Simulation summary

## Ge3Si2 (R3m)
PET-OMAD-S (machine-learned potential) results
average volume per atom: 21.5 Å3/atom

## NaCl-type SnAs
r²SCAN results
average volume per atom: 23.8 Å3/atom

## wurtzite InN (P63mc)
r²SCAN results
average volume per atom: 15.6 Å3/atom
observed: volume = 15.39 Å³/atom (diffraction)

## Mo₂SSe₃ (P3̄m1, no. 164), ordered, space group P3̄m1, 20% unlike pairs
GFN1-xTB (tight binding) results
remark: doubtful: it relaxed to a cell whose proportions differ from the given one's by over 8%
average volume per atom: 19.6 Å3/atom

## In₅N₃As₂ (I4̄m2, no. 119)
SCAN results
average volume per atom: 20.0 Å3/atom

## AuF₂ (Pbca, no. 61)
rVV10 results
average volume per atom: 15.8 Å3/atom

## MoNb (Cmmm, no. 65)
r²SCAN results
average volume per atom: 16.7 Å3/atom

## SnHfO₄ (Pmn2₁, no. 31), pressurized to 20 GPa
PET-OMat-S (machine-learned potential) results
average volume per atom: 11.5 Å3/atom

## ZrSiC₂ (P6₃mc, no. 186), +2% isotropic strain within the (0001) plane
PBEsol results
average volume per atom: 13.5 Å3/atom

## TaZr₅C₄ (P3m1, no. 156), pressurized to 1.5 GPa
r²SCAN results
average volume per atom: 15.3 Å3/atom

## PdHfSi (Pnma, no. 62), pressurized to 10 GPa
PBE results
average volume per atom: 15.5 Å3/atom
observed: PdHfSi (Pnma) at ambient pressure: volume = 16.05 Å³/atom (diffraction)

## CuIrAs₂I₂ (P2₁/c, no. 14), pressurized to 2 GPa
PBE+D3(BJ) results
average volume per atom: 20.9 Å3/atom

## NaCl-type CaSe
PET-OMat-S (machine-learned potential) results
average volume per atom: 26.6 Å3/atom

## Ni₃CoSi₈ (Cmmm, no. 65)
PBE results
average volume per atom: 13.2 Å3/atom

## TiHfC (R3m, no. 160), +0.5% isotropic strain within the (0001) plane
MACE-MPA-0 (machine-learned potential) results
average volume per atom: 14.8 Å3/atom

## InAl3P2As2 (R3m)
GFN1-xTB (tight binding) results
average volume per atom: 22.6 Å3/atom